1. LiScHf2N4 (I-4m2): r2SCAN α_V K_T (r2SCAN, 300 K) 6.73 MPa/K
2. As4O6 (I-43m): HSE06 computed smallest direct gap 4.35 eV [measured: As4O6 (monoclinic, P21/c): band gap = 4.0 eV]
3. SnSb2Te (R3m): r2SCAN+rVV10 E_form -0.12 eV per atom
4. BaLa2Ti3O10 (Cmcm): HSE06 computed bandgap energy 3.61 eV [measured: BaLa2Ti3O10 (C222): band gap = 3.33 eV (powder, diffuse reflectance)]